Calculated properties

Ag2HSeI (space group P21/m) by HISS -> calculated smallest direct gap 2.002 eV
trigonal In₂Ga₄PSb₅ (space group P3m1, trigonal), -1.2% (112̄0) biaxial strain by DFT (PBEsol) -> frequency of the lowest Γ-point optical mode (negative values denote imaginary frequencies) 23.87 cm-1
rhombohedral CdPb₄STe₄ (space group R3̄m, rhombohedral), -0.8% (0001) biaxial strain by DFT-LDA -> atomic volume 29.8 Å^3/atom
monoclinic SbInTe₃ (space group P2₁/m, monoclinic) by PET-OMAD-S (machine-learned potential) -> formation energy per atom -0.18 eV/atom
tetragonal Zn₃Mg₂O₅ (space group I4̄m2, tetragonal), under 6 GPa pressure by HSE06 hybrid DFT -> calculated energy gap 3.24 eV [measured: Zn0.6Mg0.4O (alloy, wurtzite, P63mc): optical gap = 4.35 eV (film, 298 K, approximate, excitonic absorption edge, barrier layers, optical transmittance)]
cubic Pt₂Nb (space group Fd3̄m, cubic) by MACE-MPA-0 (machine-learned potential) -> frequency of the lowest Γ-point optical mode (negative values denote imaginary frequencies) -59.34 cm-1
tetragonal SnZnLi₂Te₄ (space group I4̄2m, tetragonal) by r2SCAN+D3(BJ)-ATM -> atomic volume 30.6 Å^3/atom
9R-BaSiO₃, -3% axial strain in the [11̄00] direction by r2SCAN+D4 -> energy relative to the unstrained structure 8.535 meV atom⁻¹, applied uniaxial stress (σ > 0 for tension) -7.902 GPa
orthorhombic Bi₂Sr₃BaO (space group Immm, orthorhombic) by PBEsol+D3 -> atomic volume 31.7 Å^3/atom
rhombohedral Ga₃InPAs₃ (space group R3m, rhombohedral) by DFT (PBEsol) -> frequency of the lowest Γ-point optical mode (negative values denote imaginary frequencies) 40.65 cm-1
orthorhombic TaHf₃C₄ (space group Pmmm, orthorhombic) by HSE06 hybrid DFT (remark: doubtful: it includes the strain energy of another functional's geometry) -> formation energy per atom -1.05 eV/atom
tetragonal Al₂PdIr₂FeTi₂ (space group P4̄m2, tetragonal) by r2SCAN meta-GGA -> atomic volume 14.0 Å^3/atom
NiCuAl (space group Imm2) by DFT-LDA -> atomic volume 11.3 Å^3/atom
tetragonal In₂TaTi₃ (space group P4/mmm, tetragonal), under 5 GPa pressure by r2SCAN meta-GGA -> a 3.276 Å, lattice parameter c 9.956 Å, theoretical density 8.613 g cm⁻³, mean nearest-neighbour distance 2.826 Å, minimum distance from Ta to its nearest neighbors 2.757 Å, longest Ta bond length in the first coordination shell 2.757 Å
GeS2 (space group Pnnm) by HSE06 hybrid DFT -> atomic volume 22.3 Å^3/atom [measured: GeS2 (I-42d): volume = 22.88 Å³/atom (diffraction)]
cubic TlNiCoMn (space group F4̄3m, cubic) by r2SCAN meta-GGA -> frequency of the lowest Γ-point optical mode (negative values denote imaginary frequencies) 167.5 cm-1
Cs2AgCl (space group P4/mmm) by DFT (PBEsol) -> electron effective mass 0.35 m_e
tetragonal AlZn₂AuTe₄ (space group I4̄2m, tetragonal), at the lattice parameters of AgZn₂AlTe₄ by HSE06 hybrid DFT (remark: without LO-TO splitting) -> highest Γ-point phonon frequency 308 cm-1
tetragonal InSnCu₂Au₂ (space group I4mm, tetragonal) by DFT (PBEsol) (remark: without LO-TO splitting) -> highest Γ-point phonon frequency 181 cm-1
tetragonal GaGe₂Sb (space group I4̄2d, tetragonal), under 6 GPa pressure by MACE-MPA-0 (machine-learned potential) -> atomic volume 24.3 Å^3/atom
monoclinic SnH₄ (space group C2/c, monoclinic), under 2 GPa pressure by HSE06+D3 -> a 8.397 Å, lattice parameter b 4.155 Å, lattice parameter c 8.390 Å, theoretical density 3.292 g cm⁻³, mean nearest-neighbour distance 1.700 Å, minimum distance from H to its nearest neighbors 1.700 Å [measured: SnH4 (C2/c): a = 8.874, b = 4.547, c = 8.757 Å (5 K, neutron powder diffraction, on the paper's own axes)]
rhombohedral Sc₂GeSe (space group R3̄m, rhombohedral) by MACE-MPA-0 (machine-learned potential) -> formation energy per atom -1.25 eV/atom
CaNi4O8 (space group R-3m) by HSE06 hybrid DFT -> atomic volume 11.9 Å^3/atom
monoclinic GaIn₃P₂Sb₂ (space group Cm, monoclinic), under 3 GPa pressure by r2SCAN meta-GGA -> a 14.16 Å, lattice parameter b 4.240 Å, lattice parameter c 7.390 Å, theoretical density 5.474 g cm⁻³, mean nearest-neighbour distance 2.522 Å, minimum distance from In to its nearest neighbors 2.495 Å
tetragonal SnGe₂Si₅ (space group I4̄2m, tetragonal) by vdW-DF-C09 -> frequency of the lowest Γ-point optical mode (negative values denote imaginary frequencies) 84.20 cm-1
cubic NbGaF₆ (space group Fm3̄m, cubic) by DFT (PBEsol) -> bulk modulus K 19 GPa
WC-type NbN, under 5 GPa pressure by PET-OMAD-S (machine-learned potential) -> bulk modulus K 318 GPa [measured: NbN (hexagonal epsilon, P63/mmc) at ambient pressure: bulk modulus = 373 GPa (ceramic, 300 K, ultrasonic measurements)]
cubic AlLiK₂H₆ (space group Fm3̄m, cubic), under 4.5 GPa pressure by GW (G0W0@PBE) -> calculated energy gap 4.89 eV
TiAu5 (space group Cmmm), at 10 GPa by r2SCAN meta-GGA (remark: without LO-TO splitting) -> highest Γ-point phonon frequency 229 cm-1
tetragonal SnNbBa₂O₆ (space group P4/mmm, tetragonal) by r2SCAN meta-GGA (remark: without LO-TO splitting) -> highest Γ-point phonon frequency 585 cm-1
trigonal ZnBaAsH (space group P3m1, trigonal) by MACE-MPA-0+D3(BJ) (machine-learned potential) -> frequency of the lowest Γ-point optical mode (negative values denote imaginary frequencies) 105.0 cm-1
Al5P3As2 (space group Imm2), at 2 GPa by HSE06 hybrid DFT -> atomic volume 20.9 Å^3/atom